Computed values

Co4(HPO2Cl)(H2PO2)3Cl4·4H2O [P1]
functional: r2SCAN+U+rVV10
shear elastic modulus: 10 GPa
modulus of elasticity: 25 GPa

Ge1 Sr4 Te2 [#122], V$_{Te}$
functional: r2SCAN+rVV10, against HSE06's band edges
donor CTL below the CB minimum: 0.96 eV
deepest defect level measured from the nearest band edge: 0.59 eV

PbCe2ThGe4O16 [P1]
functional: r²SCAN
ρ$_{calc}$: 7.24 g cm⁻³
energy relative to competing phases: 49 meV/atom
atomization energy per atom: 5.68 eV/atom

Sr1 Te4 Zn3 [#121]
functional: r²SCAN
formation enthalpy: -0.76 eV/atom

BaMn3(P2O7)2 [P21/c]
functional: r2SCAN+U
remark: the magnetic order is undecided
site magnetic moment (max.): 4.29 μB
magnetic polarization J: 0.21 T
lowest energy among non-FM spin configurations, referenced to FM: -3 meV per magnetic atom

K6Ir2O9 [Cmcm]
functional: r²SCAN
remark: the crystal is unstable
ΔE for O$_2$ release: 1.05 eV per molecule

MnCd5In [P1], (2-10) surface
functional: r²SCAN
E$_{surf}$: 0.40 J/m²

AlTaO4 [I-4m2]
functional: r²SCAN
formation enthalpy: -3.13 eV/atom

O1 S1 Si1 [#5]
functional: r²SCAN
V/N: 21.6 Å³ per atom

Al1 Re4 Ta3 [#139], (110) face
functional: r²SCAN
E$_{surf}$: 3.59 J/m²

Hf5 Pd16 Sc1 Si7 [#107], (110) face
functional: r²SCAN
E$_{surf}$: 1.86 J/m²

calcium boride (CaB$_6$) [#221], (111) face
functional: r²SCAN
remark: on (111), nearest to B
r2SCAN NH$_3$* dissociation barrier: 1.43 eV
activation barrier E$_a$ for dissociative adsorption of NH$_3$(g) calculated with the r2SCAN functional: 0.56 eV
NH$_3$ dissociation TS energy (r2SCAN): 0.56 eV

Au1 Nb6 Pd1 [#200], (211) face
functional: r²SCAN
E$_{surf}$: 2.32 J/m²

Rh4 Sb1 Sc3 Te3 Zr1 [#215]
functional: r²SCAN
net magnetization: 0.00 μB/atom

B1 Ga1 W1 [#63]
functional: r2SCAN, harmonic
softest optical mode frequency at the Γ point (r2SCAN, negative for an unstable mode): 132 1/cm
ω$_{max}$(Γ) (r2SCAN, no LO-TO splitting): 756 1/cm
minimum r2SCAN phonon frequency at cell-doubling zone-boundary points (negative if imaginary): 80 1/cm
frequency of the leading phonon instability in r²SCAN (negative, 0 if no mode is unstable): 0 1/cm
highest phonon frequency calculated with r2SCAN: 765 1/cm
avg. phonon freq. (DFT, r2SCAN): 302 1/cm

C1 N4 Zr5 [#194]
functional: r²SCAN
V/N: 12.3 Å³ per atom

Ge1 Sb6 Te2 [#164]
functional: r2SCAN+D4
net magnetization: 0.00 μB/atom

TlInS2 [I-42d]
functional: r2SCAN+rVV10
calculated VBM–CBM gap: 2.34 eV
lab value: TlInS2 (monoclinic layered, C2/c): band gap = 2.23 eV (300 K, optical measurements)

C4 Ta1 Ti2 V3 [#166]
functional: r²SCAN
V/N: 11.0 Å³ per atom

iron mononitride (FeN) [#216], (110) face, slab: large
functional: r²SCAN
ΔE_H* (r2SCAN): -0.97 eV
ΔE_S* (r2SCAN): -0.57 eV
E$_{ads}$(H) − E$_{ads}$(S) (r2SCAN): -0.40 eV

SnH6C2P2O6 [R-3]
functional: r2SCAN+rVV10
net magnetization: 0.00 μB/atom

Cu32 N1 O31 Sc1 Sr15 [#25]
functional: B3LYP
V/N: 15.3 Å³ per atom

H2 O2 Zn2 [#36]
functional: r²SCAN
B$_0$: 32 GPa

Ni1 Pd2 Tc3 [#59]
functional: r²SCAN
B$_0$: 252 GPa

Ca1 Li2 N6 Na2 Si2 Sr2 [#8]
functional: r²SCAN
ρ$_{calc}$: 3.46 g cm⁻³
energy relative to competing phases: 78 meV/atom
atomization energy per atom: 4.19 eV/atom

MnF2 [Pbcn]
functional: r2SCAN+U
ρ$_{calc}$: 3.99 g cm⁻³
energy relative to competing phases: -210 meV/atom
lab value: density = 3.99 g/cm³ (orthorhombic high-pressure phase (II), X-ray density, X-ray diffraction)

bismuth sesquioxide (Bi$_2$O$_3$) [#2]
functional: HSE06
calculated VBM–CBM gap: 2.86 eV
lab value: Bi2O3 (α, monoclinic, P21/c): band gap = 2.85 eV

Ag2 Cd1 O4 Si1 [#7]
functional: HSE06
calculated minimum direct energy gap: 1.88 eV
calculated electronic band gap E$_g$ with SOC included: 1.71 eV

Cu2InGaS4 [I-4], (110) surface
functional: r2SCAN+rVV10
E$_{surf}$: 0.82 J/m²

Ag1 Bi4 Li3 Se8 [#166]
functional: r²SCAN
r2SCAN electronic dielectric constant: 12.42

AlTe2 [P63mc]
functional: r2SCAN+D4
ρ$_{calc}$: 5.41 g cm⁻³
energy relative to competing phases: 168 meV/atom
density of states at the Fermi energy: 0.52 per eV per atom

Ag16Cd7Mn2Sn7Te24S6I2 [Cm]
functional: r²SCAN
shear elastic modulus: 12 GPa
modulus of elasticity: 34 GPa